Simulation summary

InSb-I, +2.4% uniaxial strain along [110] by LDA (remark: without LO-TO splitting) → highest optical phonon frequency at Γ 178 cm-1; vs experimental value: unstrained InSb (zinc blende, F-43m): highest zone-centre phonon 180 cm⁻¹ (Raman spectroscopy)
Al2As4Ba2Sr [C2/m] by r²SCAN (remark: without LO-TO splitting) → highest optical phonon frequency at Γ 374 cm-1
L1₂-ordered AgPt3, +2% uniaxial strain along [110] by EAM (force field) (remark: without LO-TO splitting) → highest optical phonon frequency at Γ 190 cm-1
ordered Mg0.6Zn0.2Cd0.2 [Imm2], at 2 GPa by PET-OMat-S (machine-learned potential) (remark: without LO-TO splitting) → highest optical phonon frequency at Γ 286 cm-1